| Compound | Space group | System | Theory | Remark | Result |
|---|---|---|---|---|---|
| TlSmW2O8 | C2/m | - | DFT-r2SCAN | - | ρ_calc 8.42 g/cc; energy relative to the most stable decomposition products 8 meV atom⁻¹ |
| MoTe (11-20) surface | P6₃/m | - | r2SCAN+rVV10 | - | surface energy γ 0.19 J/m2 |
| ScPd₆Sn (111) surface | Fm-3m | sites: 1 | RPA, on RPBE's structures | - | adsorption energy of OH in the random phase approximation -0.83 eV |
| Fe₅Zn₃ | Cmmm | - | DFT-r2SCAN | - | maximum local moment m_max 2.85 μ_B; magnetic polarization J 1.56 T; abs(P(EF)) 36 %; energy of the lowest non-ferromagnetic order relative to the ferromagnetic state 5 meV per magnetic atom |
| vanadium monosulfide | P6₃/mmc | fluorine at an interstitial site | DFT-r2SCAN | with the framework broken | interstitial fluorine binding energy 0.59 eV |
| barium metatantalate | Pmc2₁ | - | DFT-HSE06 | - | ΔEf -3.10 eV per atom |
| Zr₄PbC₂ | Cmcm | - | DFT-r2SCAN | - | V/N 17.6 A^3/atom |
| Cd₂Ge₂As₃P (101) surface | C2 | - | r2SCAN+rVV10 | - | ionisation energy 5.19 eV |
| Li₂Zn₃Ga | R-3m | - | DFT-r2SCAN | - | V/N 15.7 A^3/atom |
| scandium niobate | C2/c | - | DFT-HSE06 | - | net spin moment 0.00 μ_B/atom |
| BaZn₂Si₂O₇ (110) surface | Cmcm | - | band alignment (HSE06, as a correction to r2SCAN) | about 1.3 eV more on a face of like energy | HSE06 conduction band offset relative to InP 1.54 eV |
| CaZn₂ (10-10) surface | P6₃/mmc | - | DFT-r2SCAN | - | electron work function 2.82 eV |
| Ga7AlP8 | F-43m | - | DFT-HSE06 | - | theoretical band-gap energy 2.26 eV |
| Zn(BF₄)F | C2/c | - | a hybrid's calculation of manganese's light (HSE06 ΔSCF on r2SCAN+U's structure, scaled to measurement) | - | photon energy of Mn(II) emission 2.136 eV |
| Ca₃MoO₆ (11-2) surface | P2₁/c | - | DFT-r2SCAN | - | ionisation energy 5.68 eV |
| LiMoS2 | P-1 | - | DFT-r2SCAN | - | high-frequency dielectric constant ε∞ (r2SCAN) 11.66 |